Simulation summary

Crystal  Symmetry  Functional  Calculated band gap [eV]  experimental value
monoclinic ScGdNaKS₄  P2₁/c  HSE06  2.99  -
Zr₂BS MAX phase  -  PBEsol  0.00  -
tetragonal LiBO₂  -  HSE06  9.20  LiBO2 (P21/c): optical gap = 7.56 eV (vacuum-UV transmission cutoff)
monoclinic BNH  Cm  r²SCAN+D4  4.50  -